Relaxed structures from a DFT study of Ba on Cd's site in CdS (P63mc)

They can include metastable forms and reference structures, such as a clean host or a free molecule. Learned potentials proposed many of the starting structures, and made any amorphous part.

A periodic cell (1 Ba, 23 Cd and 24 S atoms), relaxed in r2SCAN+rVV10:
48
Lattice="8.2872 0 -6.7361 -4.1436 7.1769 -6.7361 4.1436 7.1769 6.7361" pbc="T T T"
Cd 4.16 4.823 -10.095
Cd 2.097 8.405 -10.069
Cd 6.226 8.397 -10.077
S 4.182 4.792 -7.561
S 6.2 8.441 -7.554
S 2.132 8.354 -7.549
Cd 2.111 5.985 -6.736
Cd 6.175 6.087 -6.678
Cd 0.11 9.575 -6.669
Cd 4.141 9.565 -6.691
Cd 8.26 9.608 -6.744
Cd 6.145 13.051 -6.68
S 4.206 2.443 -4.245
S -2.093 6.026 -4.237
S 2.135 6.027 -4.207
S 6.245 6.019 -4.157
S 4.158 9.587 -4.166
S 8.245 9.622 -4.216
S 6.216 13.183 -4.16
S 8.306 2.412 -4.115
S 0.033 9.579 -4.148
Cd 10.272 8.328 -3.482
Cd 4.179 4.805 -3.352
Cd 0.016 4.912 -3.444
Cd 8.311 4.797 -3.33
Cd 2.108 8.397 -3.307
Cd 6.217 8.404 -3.312
Cd 0.02 11.98 -3.345
Cd 4.165 11.963 -3.319
S 2.442 1.021 -0.953
S -0.012 5.201 -0.956
S 9.885 8.096 -1.015
S 8.224 4.732 -0.81
S 4.129 4.764 -0.825
S 6.092 8.358 -0.783
S 2.084 8.467 -0.774
S 4.214 11.903 -0.784
S -0.01 12.006 -0.816
Ba -0.086 2.349 -0.349
Cd 6.198 5.967 -0.003
Cd 2.124 6.059 -0.021
Cd 8.156 9.581 -0.025
Cd 2.132 13.087 -0.02
Cd 4.121 9.582 0.165
S 2.096 5.94 2.495
S 6.239 5.951 2.529
S 4.155 9.586 2.729
Cd 6.341 8.342 3.294

A periodic cell (1 Ba, 23 Cd and 24 S atoms, charge +2), relaxed in r2SCAN+rVV10 with forces of up to 0.10 eV/Å left:
48
Lattice="8.2872 0 -6.7361 -4.1436 7.1769 -6.7361 4.1436 7.1769 6.7361" pbc="T T T"
Cd 2.046 8.31 -10.168
Cd 6.128 8.224 -9.821
S 4.124 4.77 -7.579
S 2.247 8.336 -7.612
S 6.242 8.265 -7.353
Cd 4.289 9.728 -6.867
Cd 2.064 6.001 -6.694
Cd 6.354 13.234 -6.73
Cd 6.165 5.853 -6.583
Cd 3.769 2.578 -6.548
Cd 8.307 9.394 -6.503
Cd 0.796 9.896 -6.521
S -2.169 6.025 -4.303
S -0.159 9.466 -4.264
S 4.087 9.606 -4.303
S 2.047 5.964 -4.194
S 6.248 13.13 -4.22
S 4.049 2.298 -4.1
S 6.14 5.94 -4.079
S 8.363 9.461 -3.993
S 8.26 2.449 -3.735
Cd 2.038 8.379 -3.484
Cd 6.128 8.394 -3.475
Cd 4.128 11.99 -3.492
Cd -0.1 4.855 -3.426
Cd 8.296 11.91 -3.385
Cd 4.07 4.739 -3.337
Cd -0.074 11.875 -3.346
Cd 8.254 4.913 -3.197
S 1.016 0.615 -1.295
S 2.094 8.607 -0.973
S 4.109 12.172 -0.954
S -0.041 5.037 -0.939
S 11.452 8.308 -0.893
S 6.172 8.395 -0.911
S 3.957 4.768 -0.79
S -0.188 11.653 -0.85
S 8.301 5.018 -0.701
Cd 4.161 9.768 -0.185
Cd 6.077 6.036 -0.077
Cd 1.953 6.335 -0.091
Cd 1.873 12.828 -0.05
Ba 1.422 2.957 0.53
S 4.061 9.693 2.336
S 6.105 5.846 2.438
S 2.039 5.942 2.458
Cd 5.996 8.283 3.027
Cd 2.223 8.312 3.398

A periodic cell (1 Ba, 23 Cd and 24 S atoms, charge +1, atomic moments summing to 0.6 μB), relaxed in r2SCAN+rVV10 with forces of up to 0.11 eV/Å left:
48
Lattice="8.2872 0 -6.7361 -4.1436 7.1769 -6.7361 4.1436 7.1769 6.7361" pbc="T T T"
Cd 1.96 8.277 -10.093
Cd 6.106 8.188 -9.861
S 4.138 4.703 -7.563
S 2.215 8.267 -7.546
S 6.278 8.296 -7.394
Cd 4.379 2.31 -6.762
Cd 4.27 9.646 -6.828
Cd 2.083 5.879 -6.693
Cd 6.143 5.886 -6.63
Cd 8.342 9.497 -6.609
Cd 0.749 9.88 -6.542
S -2.153 5.976 -4.301
S 4.089 9.561 -4.272
S 4.066 2.297 -4.212
S 2.04 5.943 -4.188
S -0.173 9.499 -4.247
S 6.218 13.101 -4.192
S 6.142 5.936 -4.107
S 8.322 9.483 -4.103
S 8.206 2.392 -3.71
Cd -0.09 4.77 -3.456
Cd 2.012 8.355 -3.483
Cd 4.098 11.955 -3.468
Cd 4.077 4.69 -3.389
Cd 6.15 8.377 -3.416
Cd 8.289 11.903 -3.365
Cd 10.416 8.314 -3.259
Cd 8.225 4.868 -3.173
S 1.334 0.802 -1.224
S -0.028 5.134 -0.983
S 2.17 8.666 -0.982
S 6.327 8.438 -0.869
S 4.1 12.121 -0.934
S 3.952 4.774 -0.821
S 10.796 8.484 -0.76
S -0.205 11.79 -0.85
S 8.245 4.922 -0.681
Cd 6.061 6.072 -0.098
Cd 1.974 6.402 -0.106
Cd 4.3 9.745 -0.134
Cd 1.895 12.973 -0.085
Cd 10.389 6.119 0.016
Ba 1.354 3.082 0.6
S 6.101 5.84 2.417
S 1.989 5.943 2.443
S 4.028 9.601 2.362
Cd 6.056 8.29 3.062
Cd 4.053 4.752 3.394

A periodic cell (1 Ba, 23 Cd and 24 S atoms), relaxed in r2SCAN+rVV10 with forces of up to 0.22 eV/Å left:
48
Lattice="8.2872 0 -6.7361 -4.1436 7.1769 -6.7361 4.1436 7.1769 6.7361" pbc="T T T"
Cd 4.112 4.811 -10.096
Cd 6.184 8.379 -10.109
S 4.119 4.808 -7.568
S 2.154 8.353 -7.579
S 6.201 8.413 -7.588
Cd 8.238 9.606 -6.758
Cd 2.035 5.996 -6.744
Cd 6.133 6.062 -6.688
Cd 4.16 9.534 -6.686
Cd 0.129 9.561 -6.689
Cd 6.069 13.027 -6.693
S 4.193 2.451 -4.258
S 8.286 2.378 -4.213
S -2.125 5.991 -4.239
S 2.091 6.017 -4.212
S 6.216 6.009 -4.164
S 0.004 9.551 -4.17
S 4.145 9.565 -4.168
S 8.213 9.614 -4.23
S 6.169 13.166 -4.173
Cd 10.212 8.303 -3.469
Cd 6.23 1.221 -3.364
Cd 8.281 4.746 -3.401
Cd 4.143 4.809 -3.362
Cd -0.015 4.896 -3.421
Cd -0.012 11.947 -3.365
Cd 2.085 8.388 -3.319
Cd 6.202 8.385 -3.301
Cd 4.137 11.939 -3.303
S 2.605 0.868 -1.035
S 9.856 8.096 -0.995
S 8.197 4.68 -0.875
S -0.047 5.139 -0.924
S 4.082 4.746 -0.835
S 6.08 8.32 -0.772
S 2.061 8.459 -0.784
S 4.203 11.815 -0.775
S -0.059 12.011 -0.832
Ba 0.058 2.25 -0.465
Cd 6.183 5.911 -0.039
Cd 2.083 6.058 -0.027
Cd 8.121 9.606 -0.03
Cd 2.115 12.997 -0.016
Cd 4.109 9.51 0.21
S 2.07 5.929 2.49
S 6.215 5.892 2.491
S 4.139 9.541 2.778
Cd 6.355 8.291 3.227

A periodic cell (1 Ba, 47 Cd and 48 S atoms), relaxed in r2SCAN+rVV10:
96
Lattice="0 0 13.4722 12.4308 7.1769 0 0 14.3539 0" pbc="T T T"
Cd 2.101 6.082 0.042
Cd 8.146 9.545 0.037
Cd 2.143 13.07 0.038
Cd 10.321 13.261 0.034
Cd 4.237 16.729 0.034
Cd 10.266 20.237 0.032
Cd 4.104 9.562 0.053
Cd 8.262 16.723 0.051
S 6.214 5.988 2.507
S -0.001 9.566 2.51
S 6.207 13.16 2.508
S 4.13 2.386 2.562
S 2.055 5.98 2.563
S 10.348 5.999 2.559
S 4.135 9.572 2.565
S 8.294 9.557 2.559
S 12.426 9.57 2.648
S 2.076 13.175 2.56
S 10.374 13.159 2.561
S 8.283 16.743 2.57
Cd 4.154 4.793 3.337
Cd 8.275 11.971 3.329
Cd 12.427 19.129 3.329
Cd 2.055 1.208 3.435
Cd 8.272 4.793 3.357
Cd 2.056 8.376 3.367
Cd 6.212 8.365 3.359
Cd 10.368 8.382 3.444
Cd 12.429 11.947 3.434
Cd 4.149 11.972 3.366
Cd 6.207 15.54 3.365
Cd 10.369 15.556 3.367
S 4.147 4.796 5.869
S 8.252 4.781 5.885
S 2.046 8.392 5.895
S 6.193 8.355 5.886
S 4.156 11.962 5.894
S 8.268 11.973 5.861
S 6.218 15.533 5.894
S 10.356 15.571 5.895
S 12.423 19.126 5.86
S 2.056 1.204 5.973
S 10.355 8.377 5.977
S 12.422 11.954 5.973
Cd 4.167 2.412 6.692
Cd 2.091 6.001 6.705
Cd 4.13 9.567 6.71
Cd 8.242 9.588 6.69
Cd 2.064 13.126 6.703
Cd 10.323 13.178 6.692
Cd 8.274 16.748 6.727
Cd 10.344 20.295 6.678
Cd 6.2 5.978 6.76
Cd 12.424 9.572 6.834
Cd 6.217 13.153 6.762
Cd 12.417 16.759 6.762
S 4.179 2.438 9.227
S 2.125 5.995 9.231
S 4.138 9.568 9.239
S 8.23 9.618 9.217
S 2.055 13.102 9.23
S 10.302 13.175 9.227
S 10.368 20.267 9.214
S 6.22 5.987 9.29
S 6.204 13.163 9.291
S 8.28 16.746 9.251
S 12.428 16.739 9.291
S 12.42 9.567 9.434
Cd 10.247 8.311 9.959
Cd 12.428 12.072 9.995
Cd 2.161 15.499 9.992
Cd 4.155 4.793 10.149
Cd 2.083 8.37 10.1
Cd 6.207 8.389 10.105
Cd 4.132 11.949 10.099
Cd 8.276 11.974 10.144
Cd 10.344 15.546 10.101
Cd 6.209 15.567 10.102
Cd 8.295 19.133 10.107
Cd 12.427 19.128 10.145
S 9.905 8.117 12.45
S 12.424 12.389 12.492
S 2.439 15.332 12.489
S 2.059 8.446 12.629
S 6.104 8.351 12.632
S 4.191 11.894 12.628
S 6.267 15.506 12.632
S 10.33 15.625 12.63
S 8.206 19.067 12.634
S 4.093 4.763 12.68
S 8.328 11.931 12.676
S 12.423 19.193 12.677
Ba 12.372 9.535 13.131
Cd 6.191 5.977 13.446
Cd 6.222 13.127 13.448
Cd 12.412 16.772 13.451

A periodic cell (1 Ba, 23 Cd and 24 S atoms), relaxed in HSE06:
48
Lattice="8.2872 0 -6.7361 -4.1436 7.1769 -6.7361 4.1436 7.1769 6.7361" pbc="T T T"
Cd 4.16 4.823 -10.095
Cd 2.097 8.405 -10.069
Cd 6.226 8.397 -10.077
S 4.182 4.792 -7.561
S 6.2 8.441 -7.554
S 2.132 8.354 -7.549
Cd 2.111 5.985 -6.736
Cd 6.175 6.087 -6.678
Cd 0.11 9.575 -6.669
Cd 4.141 9.565 -6.691
Cd 8.26 9.608 -6.744
Cd 6.145 13.051 -6.68
S 4.206 2.443 -4.245
S -2.093 6.026 -4.237
S 2.135 6.027 -4.207
S 6.245 6.019 -4.157
S 4.158 9.587 -4.166
S 8.245 9.622 -4.216
S 6.216 13.183 -4.16
S 8.306 2.412 -4.115
S 0.033 9.579 -4.148
Cd 10.272 8.328 -3.482
Cd 4.179 4.805 -3.352
Cd 0.016 4.912 -3.444
Cd 8.311 4.797 -3.33
Cd 2.108 8.397 -3.307
Cd 6.217 8.404 -3.312
Cd 0.02 11.98 -3.345
Cd 4.165 11.963 -3.319
S 2.442 1.021 -0.953
S -0.012 5.201 -0.956
S 9.885 8.096 -1.015
S 8.224 4.732 -0.81
S 4.129 4.764 -0.825
S 6.092 8.358 -0.783
S 2.084 8.467 -0.774
S 4.214 11.903 -0.784
S -0.01 12.006 -0.816
Ba -0.086 2.349 -0.349
Cd 6.198 5.967 -0.003
Cd 2.124 6.059 -0.021
Cd 8.156 9.581 -0.025
Cd 2.132 13.087 -0.02
Cd 4.121 9.582 0.165
S 2.096 5.94 2.495
S 6.239 5.951 2.529
S 4.155 9.586 2.729
Cd 6.341 8.342 3.294

A periodic cell (1 Ba, 23 Cd and 24 S atoms, charge +1, net moment 1 μB), relaxed in HSE06:
48
Lattice="8.2872 0 -6.7361 -4.1436 7.1769 -6.7361 4.1436 7.1769 6.7361" pbc="T T T"
Cd 1.98 8.291 -10.083
Cd 6.118 8.193 -9.88
S 4.145 4.714 -7.552
S 2.213 8.298 -7.541
S 6.271 8.311 -7.417
Cd 4.376 2.31 -6.774
Cd 4.272 9.65 -6.819
Cd 2.079 5.902 -6.704
Cd 6.154 5.905 -6.633
Cd 8.326 9.517 -6.625
Cd 0.713 9.869 -6.549
S -2.156 5.965 -4.287
S -0.165 9.514 -4.255
S 4.093 9.561 -4.261
S 4.08 2.291 -4.219
S 2.038 5.949 -4.2
S 6.21 13.116 -4.184
S 6.136 5.931 -4.11
S 8.317 9.488 -4.12
S 8.227 2.399 -3.698
Cd 2.014 8.356 -3.473
Cd 4.092 11.958 -3.472
Cd 4.069 4.685 -3.393
Cd -0.082 4.778 -3.444
Cd 6.155 8.373 -3.414
Cd 8.276 11.902 -3.358
Cd 8.22 4.866 -3.18
S 1.346 0.805 -1.219
S -0.018 5.138 -0.97
S 2.144 8.626 -0.965
S 6.313 8.431 -0.863
S -0.178 11.816 -0.856
S 4.103 12.097 -0.93
S 3.976 4.771 -0.822
S 10.777 8.437 -0.792
S 8.257 4.914 -0.695
Cd 6.084 6.064 -0.094
Cd 1.982 6.367 -0.086
Cd 4.271 9.723 -0.129
Cd 1.908 12.979 -0.076
Cd 10.393 6.1 0.025
Ba 1.31 3.082 0.595
S 6.095 5.848 2.422
S 4.049 9.606 2.378
S 1.984 5.941 2.457
Cd 6.063 8.288 3.065
Cd 4.048 4.754 3.388
Cd 2.129 8.322 3.456

A periodic cell (1 Ba, 23 Cd and 24 S atoms), relaxed in DD-RSH-CAM:
48
Lattice="8.2872 0 -6.7361 -4.1436 7.1769 -6.7361 4.1436 7.1769 6.7361" pbc="T T T"
Cd 4.158 4.822 -10.093
Cd 2.098 8.406 -10.068
Cd 6.222 8.397 -10.081
S 4.188 4.789 -7.559
S 6.202 8.445 -7.557
S 2.125 8.354 -7.549
Cd 2.111 5.985 -6.738
Cd 6.175 6.093 -6.678
Cd 0.111 9.572 -6.671
Cd 4.138 9.559 -6.69
Cd 8.263 9.613 -6.75
Cd 6.136 13.053 -6.68
S 4.21 2.442 -4.248
S -2.096 6.025 -4.241
S 2.137 6.029 -4.208
S 6.246 6.016 -4.156
S 0.028 9.574 -4.15
S 4.159 9.587 -4.163
S 8.24 9.626 -4.221
S 6.215 13.184 -4.161
S 8.303 2.413 -4.121
Cd 10.261 8.324 -3.488
Cd 4.177 4.802 -3.354
Cd 0.016 4.918 -3.447
Cd 0.017 11.974 -3.351
Cd 8.313 4.795 -3.334
Cd 2.106 8.398 -3.307
Cd 6.218 8.402 -3.309
Cd 4.163 11.963 -3.317
S 2.433 1.022 -0.954
S -0.013 5.192 -0.955
S 9.913 8.109 -1.011
S 8.223 4.726 -0.813
S 4.132 4.76 -0.826
S 6.086 8.359 -0.776
S 2.089 8.471 -0.772
S 4.217 11.9 -0.781
S -0.014 12.017 -0.819
Ba -0.07 2.357 -0.333
Cd 6.201 5.964 -0.003
Cd 2.126 6.06 -0.028
Cd 8.158 9.579 -0.027
Cd 2.133 13.086 -0.023
Cd 4.122 9.584 0.182
S 2.096 5.937 2.488
S 6.237 5.95 2.529
S 4.151 9.582 2.753
Cd 6.344 8.344 3.29

A periodic cell (1 Ba, 23 Cd and 24 S atoms, charge +1, net moment 1 μB), relaxed in DD-RSH-CAM with forces of up to 0.15 eV/Å left:
48
Lattice="8.2872 0 -6.7361 -4.1436 7.1769 -6.7361 4.1436 7.1769 6.7361" pbc="T T T"
Cd 4.124 4.872 -10.136
Cd 6.191 8.399 -10.044
S -1.138 8.039 -7.806
S 4.152 4.897 -7.601
S 1.889 8.321 -7.642
S 6.166 8.445 -7.532
Cd 2.049 5.94 -6.722
Cd 6.193 6.064 -6.663
Cd 4.062 9.521 -6.711
Cd 8.2 9.725 -6.739
S 4.216 2.536 -4.331
S 8.294 2.376 -4.202
S -2.065 6.029 -4.211
S 2.049 6.049 -4.196
S 4.087 9.542 -4.203
S 8.222 9.658 -4.205
S 6.152 13.176 -4.194
S 6.218 6.041 -4.146
S 0 9.642 -4.049
Cd 6.2 1.244 -3.472
Cd 8.269 4.765 -3.401
Cd 4.124 4.867 -3.38
Cd 10.224 8.35 -3.429
Cd 0.001 4.864 -3.337
Cd 6.186 8.43 -3.322
Cd 4.139 11.915 -3.337
Cd 2.061 8.395 -3.244
S 8.191 4.677 -0.865
S 10.045 8.222 -0.928
S 4.078 4.879 -0.843
S -0.045 4.965 -0.833
S 6.138 8.379 -0.783
S 4.255 11.736 -0.802
S 0.02 12.159 -0.765
S 2.008 8.486 -0.719
Ba 0.277 2.057 -0.424
Cd 8.206 9.676 -0.123
Cd 10.194 5.915 0.022
Cd 6.212 5.987 -0.038
Cd 2.011 6.087 0.01
Cd 2.285 12.977 0.044
Cd 4.294 2.66 0.226
Cd 4.126 9.448 0.258
S 6.227 5.922 2.506
S 2.054 5.971 2.528
S 4.208 9.516 2.829
Cd 6.46 8.317 3.143
Cd 4.126 4.889 3.451

A periodic cell (24 Cd and 24 S atoms), relaxed in DD-RSH-CAM with forces of up to 0.11 eV/Å left:
48
Lattice="8.2872 0 -6.7361 -4.1436 7.1769 -6.7361 4.1436 7.1769 6.7361" pbc="T T T"
Cd 4.147 4.804 -10.098
S 4.136 4.793 -7.558
S 2.065 8.374 -7.557
S 6.22 8.37 -7.557
Cd 4.135 2.406 -6.723
Cd 8.277 2.383 -6.725
Cd -2.081 5.982 -6.718
Cd 2.062 5.984 -6.723
Cd 6.214 5.975 -6.733
Cd -0.004 9.569 -6.725
Cd 4.147 9.563 -6.726
Cd 8.285 9.569 -6.717
Cd 6.21 13.153 -6.732
S 4.15 2.406 -4.185
S 8.297 2.391 -4.186
S -2.06 5.987 -4.18
S 2.076 5.992 -4.186
S 6.226 5.985 -4.191
S 0.015 9.585 -4.185
S 4.151 9.573 -4.186
S 8.296 9.584 -4.181
S 6.214 13.168 -4.193
Cd 2.083 1.203 -3.354
Cd 6.218 1.203 -3.361
Cd 0.012 4.786 -3.356
Cd 4.151 4.802 -3.356
Cd 8.293 4.782 -3.361
Cd -2.052 8.386 -3.359
Cd 6.226 8.376 -3.355
Cd 4.153 11.96 -3.352
Cd 2.077 8.383 -3.344
S 2.063 1.187 -0.825
S 0.001 4.777 -0.816
S 4.145 4.786 -0.819
S 8.283 4.779 -0.82
S 2.068 8.371 -0.807
S 6.216 8.371 -0.816
S 10.347 8.374 -0.817
S 0 11.962 -0.818
S 4.135 11.965 -0.814
Cd 2.074 5.972 0.017
Cd 6.218 5.979 0.016
Cd 4.144 9.569 0.008
S 4.153 9.572 2.547
S 2.077 5.986 2.553
S 6.229 5.992 2.553
Cd 4.157 4.8 3.379
Cd 2.075 8.381 3.375

A periodic cell (1 Ba, 23 Cd and 24 S atoms, charge +1, net moment 1 μB), relaxed in HSE06:
48
Lattice="8.2872 0 -6.7361 -4.1436 7.1769 -6.7361 4.1436 7.1769 6.7361" pbc="T T T"
Cd 4.132 4.868 -10.128
Cd 6.186 8.401 -10.049
S -1.166 8.04 -7.803
S 4.145 4.892 -7.598
S 1.929 8.34 -7.62
S 6.167 8.445 -7.533
Cd 2.05 5.957 -6.712
Cd 6.191 6.061 -6.677
Cd 4.081 9.544 -6.703
Cd 8.214 9.703 -6.728
Cd 6.058 13.087 -6.7
S 4.217 2.523 -4.312
S 8.301 2.385 -4.194
S -2.066 6.03 -4.221
S 2.058 6.044 -4.189
S 6.221 6.037 -4.16
S 4.099 9.547 -4.196
S 8.229 9.652 -4.201
S 6.158 13.173 -4.182
S -0.005 9.629 -4.063
Cd 6.211 1.24 -3.461
Cd 8.268 4.763 -3.408
Cd 4.136 4.859 -3.375
Cd 10.226 8.347 -3.421
Cd -0.003 4.869 -3.344
Cd 2.069 8.395 -3.254
Cd 6.191 8.42 -3.326
Cd 4.139 11.916 -3.324
S 8.195 4.694 -0.866
S 10.011 8.205 -0.93
S 4.075 4.864 -0.834
S -0.043 4.967 -0.842
S 6.137 8.374 -0.789
S 4.252 11.765 -0.792
S 0.005 12.135 -0.776
S 2.02 8.487 -0.731
Ba 0.265 2.074 -0.44
Cd 8.189 9.68 -0.101
Cd 6.211 5.987 -0.035
Cd 2.012 6.084 0.013
Cd 2.254 12.992 0.021
Cd 4.289 2.64 0.221
Cd 4.128 9.468 0.234
S 6.233 5.926 2.508
S 2.055 5.968 2.528
S 4.197 9.526 2.807
Cd 6.44 8.326 3.16
Cd 4.131 4.876 3.432
